Compound	Space group	Case	measured	Method	Remark	Result
monoclinic GaIn3Sb3P	#6	-	-	PBEsol	-	cell volume per atom 31 Å3/atom
trigonal WNbS3Se	#156	neutral antisite tungsten on the selenium sublattice (W_Se), vs. pure elements, 24 atoms/cell	-	PBE	doubtful: it includes the strain energy of another functional's geometry	E_form 4.5 eV
WSeTe	-	ultrathin sheet	-	HSE06@PBE	-	computed widest DOS gap near the Fermi level EF 1.966 eV; computed gap between the highest occupied and lowest unoccupied levels 1.966 eV
Fe2Ni3	C2/m	-	-	LDA	-	formation energy 0.0 eV per atom
monoclinic Zn2Cd2SSe3	#6	-	-	r²SCAN	-	computed widest DOS gap near the Fermi level EF 1.437 eV; computed gap between the highest occupied and lowest unoccupied levels 1.437 eV
monoclinic hafnium oxide	#14	(010) face, film 5.2 angstroms in thickness	bulk HfO2 (monoclinic, P21/c): smallest direct gap = 5.61 eV (powder, 300 K, diffuse reflectance)	HSE06	-	computed minimum direct band gap 3.100 eV
orthorhombic CsCNO	#62	(100) face, film 11.7 angstroms in thickness	-	PBE	-	ionization potential 5.7 eV
Ga6Te3SeS2	-	ultrathin sheet	-	PBEsol	doubtful	CBM depth below vacuum 4.3 eV
4H-silicon carbide	-	(10-10) face, 8.0 Å film with H-terminated surfaces	-	PBEsol	-	CBM depth below vacuum 2.4 eV
white tin (tin)	-	(100) face, film 8.9 angstroms in thickness	-	PBE	-	average nearest-neighbor distance 3.058 Å; slab thickness d between the centres of the outermost atoms 5.699 Å; min. internuclear distance 3.025 Å
Pb2SnS2Se	P3m1	-	-	PBE	-	bulk modulus B0 41 GPa
orthorhombic GeSnO4	#65	phosphorus atom occupying an oxygen lattice site (P_O) (next to 2 Ge and 1 Sn), 1 out of 16	-	PBEsol	-	computed gap between the highest occupied and lowest unoccupied levels 0.000 eV; computed widest DOS gap near the Fermi level EF 0.201 eV
monoclinic Bi2Sb2Se3Te3	#8	(010) face, film 8.4 angstroms in thickness	-	r²SCAN+D3(BJ)	-	computed VBM–CBM gap 1.3 eV
WC-type NbN	P-6m2	(11-20) surface, 5.9 Å film	NbN (phase not stated): work function = 3.92 eV	LDA	-	work function φ 4.3 eV
Laves phase RbBi$_{2}$	-	potassium substituting for rubidium, substituted fraction x = 1/8	-	revPBE+D3(BJ)	-	substitutional energy 0.0 eV
tetragonal tantalum tetratelluride	#124	(110) face, film 14.1 angstroms in thickness	-	PET-MAD-S 1.6 (machine-learned potential)	-	surface energy per unit area 0.1 J/m2
orthorhombic NiZrSi2	#31	(100) face, film 7.7 angstroms in thickness	-	PBE	-	average DOS within approximately ±0.2 eV of the Fermi level 0.343 states/eV per atom
cubic potassium iodide	#221	(110) face, film 9.2 angstroms in thickness	bulk KI (rocksalt, Fm-3m): band gap = 6.0 eV	PBE	-	computed minimum direct band gap 2.983 eV
rock-salt RbCl	Fm-3m	(001) surface, 13.4 Å film	RbCl (Fm-3m): electron affinity = 0.5 eV (film, photoelectric yield with synchrotron radiation)	PBE	-	CBM depth below vacuum 1.3 eV
AlAs	-	(10-10) film, about 14 Å thick, with N for the outermost As	-	PBEsol+D3	-	ionization potential 4.8 eV
cubic ReWO6	#225	niobium atom occupying a tungsten lattice site (Nb_W), 1 out of 4	-	PBE	doubtful	substitutional energy -1.0 eV
NaCl-type cesium fluoride	-	neutral vacancy on the cesium sublattice (V_Cs), cell size N_atoms = 32	-	r²SCAN	-	total spin magnetic moment of the cell 1 Bohr magnetons; largest atomic spin magnetic moment 0.076 Bohr magnetons
rhombohedral AlBN2	#160	(11-20) face, film 5.7 angstroms in thickness	-	HSE03	-	CBM depth below vacuum 2.5 eV
rhombohedral MoWB4	#160	neutral antisite tungsten on the molybdenum sublattice (W_Mo), cell size N_atoms = 24	-	r²SCAN	-	average DOS within approximately ±0.4 eV of the Fermi level 0.261 states/eV per atom